Task: estimate the WC result for tetragonal RbSrH2F (space group P4/mmm).
Answer: electron band mass 0.45 mₑ

Task: estimate the r2SCAN result for tetragonal VWAl (space group I4mm).
Answer: density of states N(E) averaged over approximately E_F ± 0.2 eV 0.505 states/eV per atom, Fermi velocity averaged over the Fermi surface 3.398 10⁵ m/s, orientationally averaged unscreened plasma frequency 3.495 eV, ħω_p,ab 3.301 eV, Drude plasma energy ħω_p along the c axis 3.855 eV and directionally averaged resistivity–mean free path product 16.82 10⁻¹⁶ Ω m²

Q: What does HSE06 give for MgHgBeS3 (space group Imm2) (-4.5% biaxial strain in the (001) plane)?
A: The unit-cell edge length a is 3.625 Å, the b lattice parameter is 3.646 Å, the cell length c is 17.82 Å, the volumetric mass density is 4.655 g/cc, the average nearest-neighbor distance is 2.287 Å and the shortest Hg–neighbor distance in the first coordination shell is 2.519 Å.

Task: estimate the LDA+U result for SrCoO6Cl (space group P312).
Answer: c13 71.95 GPa, c33 184.2 GPa, c44 55.50 GPa, Poisson's ratio from the Hill-averaged bulk and shear moduli 0.295, longitudinal wave velocity of the polycrystalline aggregate 6.964 km/s and polycrystalline shear wave velocity 3.755 km/s

Task: estimate the r2SCAN result for tetragonal LaPdGe2Sn (space group I4mm).
Answer: density of states N(E) averaged over approximately E_F ± 0.2 eV 0.258 states/eV per atom

Task: estimate the r2SCAN result for orthorhombic AuGa (space group Pnma).
Answer: V/N 17.7 Å³ per atom
In experiments on it, the volume is 17.14 Å³/atom (diffraction).

Q: What does GFN1-xTB (tight binding) give for tetragonal PtS (platinum(II) sulfide) (space group P42/mmc) (biaxial ε_∥ = -0.8%, (110) plane) (remark: doubtful: it relaxed to a cell whose proportions differ from the given one's by over 8%)?
A: The V/N is 18.6 Å³ per atom.
As measured, unstrained PtS (P42/mmc) has a volume of 18.36 Å³/atom (diffraction).

Task: estimate the r2SCAN result for orthorhombic SrPbHf2S4O2 (space group Imm2).
Answer: K_0 81 GPa

Task: estimate the HSE12 result for monoclinic Sr2PbSnO6 (space group P21/c) (at 8 gigapascals).
Answer: computed lowest direct band-gap energy E_dir 3.168 eV

Q: What does r2SCAN+SOC give for monoclinic HfNbSi2CGe3 (space group Cm)?
A: The V/N is 16.9 Å³ per atom.

Task: estimate the PBEsol result for tetragonal Mn2PtGe (space group P4/mmm) (-2.4% strain applied along the [100] axis).
Answer: V/N 13.1 Å³ per atom

Task: estimate the HSEsol+SOC result for monoclinic CsAgO2 (space group C2/c) (remark: without LO-TO splitting).
Answer: highest Γ-point phonon frequency 630 cm⁻¹

Task: estimate the PBEsol result for tetragonal HfZrGe2O8 (space group I-4) (remark: without LO-TO splitting).
Answer: highest Γ-point phonon frequency 768 cm⁻¹

Task: estimate the PBEsol result for tetragonal Ru2AgGa4 (space group I4/mmm).
Answer: density of states N(E) averaged over approximately E_F ± 0.2 eV 0.449 states/eV per atom, arithmetic mean of the Voigt and Reuss shear moduli 50.12 GPa, Hill Young's modulus E_H 135.4 GPa, c11 178.0 GPa, c12 155.6 GPa and c13 109.5 GPa

Task: estimate the r2SCAN result for rhombohedral Cd5Se3Te2 (space group R3m) (+0.75% strain applied along the [0001] axis).
Answer: computed band gap 0.56 eV
Experimentally, CdSe0.6Te0.4 (hexagonal, P63mc) has a band gap of 1.55 eV (film, optical absorption).

Task: estimate the PBEsol result for Pt2NiSi6 (space group P-3m1).
Answer: lowest zone-centre optic mode frequency (negative when imaginary) 51.85 cm⁻¹, e-ph resistivity at 300 K (I ∥ ab) 18.52 micro-ohm cm, phonon-limited resistivity along the c axis at 300 K 26.98 micro-ohm cm, λ_ep 0.392 and average distance an electron travels between collisions at 300 K 8.751 nm